Simulation summary

r2SCAN gives NiIr4 (Immm) (remark: the magnetic order is undecided) a magnetic moment of 0.00 μB per atom.
r2SCAN+U gives monoclinic Rb2FeAuF6 (C2/m, #12) a formation energy of -2.40 eV per atom.
r2SCAN gives cubic Be2C (Fm-3m, #225) a density of 2.47 g/cm³, an energy above competing phases of -289 meV/atom and a cohesive energy of 5.36 eV/atom. Experimentally, it has a density of 2.44 g/cm³ (ceramic, true specific gravity) and a cohesive energy of 5.12 eV per atom (cubic, atomization energy from thermochemical data at 298 K).
r2SCAN+rVV10 predicts that trigonal FeHfCl6 (P-31c, #163) has a formation energy of -1.80 eV per atom.
r2SCAN gives orthorhombic ZrPdP (100) (Pnma, #62) a work function of 3.23 eV.
r2SCAN+rVV10 predicts that rhombohedral Cs4BaBr6 (R-3c, #167) has a magnetic moment of 0.00 μB per atom.
r2SCAN+U gives orthorhombic BeAlMoO4 (Pnma, #62) a largest atomic moment of 1.76 μB, a magnetisation of 0.00 T and a lead of parallel spins over the best other order of -16 meV per magnetic atom.
r2SCAN+rVV10 gives orthorhombic CsThCl5 (Pnma, #62) a magnetic moment of 0.00 μB per atom.
r2SCAN gives monoclinic Rb2Ca2O3(O2)5 (Pm, #6) a volume of 14.9 Å³ per atom.
the RPA on the volume (on PBEsol's orbitals) predicts that tetragonal Ba2S3 (I4_1md, #109) has a volume by the RPA of 28.56 Å³ per atom.
r2SCAN gives rhombohedral CsAu3S2 (R-3m, #166) an electronic permittivity by r2SCAN of 4.64.
r2SCAN predicts that Th3C4N2 (C2/m) has a bulk modulus of 126 GPa.
r2SCAN+rVV10 predicts that orthorhombic RbI3 (Pnma, #62) has a bulk modulus of 12 GPa.
r2SCAN gives monoclinic AgHgVO4 (Pc, #7) a formation energy of -1.39 eV per atom.
r2SCAN predicts that monoclinic BaCuFeO3 (C2/c, #15) (remark: the magnetic order is undecided) has a magnetic moment of 0.00 μB per atom.
r2SCAN gives monoclinic BiIrSe (P2_1/c, #14) a density of 12.21 g/cm³, an energy above competing phases of 297 meV/atom, a cohesive energy of 4.00 eV/atom and a states at Fermi level of 0.58 per eV per atom. Experiment gives BiIrSe (pyrite type, P213) a density of 12.82 g/cm³ (298 K, ordered, X-ray density).
HSEsol predicts that rhombohedral Zn2P2Se6 (R-3, #148) has a volume of 23.1 Å³ per atom.
the learned potential PET-MAD, at its own relaxed structure and not DFT's gives ScRhC2 (P4/nmm) a volume, as a learned potential alone relaxes it of 11.73 Å³ per atom, a formation energy, as a learned potential alone relaxes it of -0.284 eV per atom and an energy above rivals, as a learned potential alone relaxes it of 264 meV per atom.
r2SCAN gives monoclinic Y2MgSiO6 (P2_1/c, #14) a magnetic moment of 0.00 μB per atom.
PBE gives cubic BaGe2 (P4_332, #212) a density of 5.47 g/cm³, an energy above competing phases of 44 meV/atom and a cohesive energy of 3.62 eV/atom. In the lab, BaGe2 (orthorhombic BaSi2 type, Pnma) shows a density of 5.14 g/cm³.
r2SCAN predicts that Ni2B (Fddd) has a bulk modulus of 278 GPa. As measured, Ni2B (I4/mcm) has a bulk modulus of 236.8 GPa (powder, high-pressure X-ray diffraction).
r2SCANh gives hexagonal BaBi2O6 (P6_3/mcm, #193) a magnetic moment of 0.00 μB per atom.
r2SCAN+rVV10 predicts that NaYO2 (P3m1) has a formation energy of -3.07 eV per atom.
r2SCAN+rVV10 predicts that cubic Cs3SbS4 (I-43m, #217) has a volume of 36.2 Å³ per atom. Experiment gives Cs3SbS4 (Pnma) a volume of 36.21 Å³/atom (298 K, diffraction).